## Cr3Nb3BP2 in P-62m, No. 189
DFT-r2SCAN results
mean atomic volume: 12.6 A^3/atom

## Pd2AuBi in Fm-3m
DFT-r2SCAN results
mean atomic volume: 18.2 A^3/atom

## Hf5Lu2Ba5O18 in P2_1, No. 4
DFT-HSE06 results
E_form: -3.45 eV/atom

## LuOF in Pnma, No. 62
DFT-HSE06 results
calculated band gap: 7.22 eV

## V8O9 in P-1, No. 2
r2SCAN+U results
net magnetization: 0.00 μB per atom

## Hg3Tb in Pm-3m, No. 221
DFT-r2SCAN results
E_form: -0.40 eV/atom

## WVKF6 in Cm, No. 8
r2SCAN+U results
crystallographic density D_x: 4.58 g/cc
energy relative to the most stable decomposition products: 99 meV per atom

## Mn3Zn2O8 in R-3m, No. 166
a Pourbaix diagram (r2SCAN+U, with tabulated energies of ions and oxides) results
peak proportion of atoms other than oxygen and hydrogen passing into solution or the gas phase in the 0.6 to 1.5 V window at pH 14: 100 %
volume of oxygen-bearing solid products relative to the original volume at the maximum Pourbaix decomposition energy (pH 14, 0.6 to 1.5 V): 0.0
maximum Pourbaix decomposition energy at pH 14 from 0.6 to 1.5 V: 0.23 eV/atom

## CaScMoO4 in Pnma
r2SCAN+U results
E_form: -3.08 eV/atom

## Ni2KF5 in C2/m, No. 12
r2SCAN+rVV10 results
mean atomic volume: 12.3 A^3/atom

## MnNi2LiO4 in P1, No. 1
PBE+U results
mean atomic volume: 9.6 A^3/atom

## Y3Ge3Si2 in P-62m, No. 189
DFT-r2SCAN results
crystallographic density D_x: 5.38 g/cc
energy relative to the most stable decomposition products: 6 meV per atom
cohesive energy: 4.91 eV/atom
electronic density of states at the Fermi level N(E_F): 0.48 per eV per atom

## CaSr2Br6 in P2_1/c, No. 14
DD-r2SCANH with spin-orbit coupling results
difference between the lowest direct and fundamental band gaps (E_dir − E_g) in DD-r2SCANH: 0.00 eV

## Ir2NiW in P4/mmm, No. 123
DFT-r2SCAN results
E_form: -0.14 eV/atom

## Al4Pt5Y3Si2 in Immm, No. 71
DFT-r2SCAN results
E_form: -1.12 eV/atom

## elpasolite YNaCs2Br6 in Fm-3m, No. 225
r2SCAN+rVV10 results
calculated band gap: 4.71 eV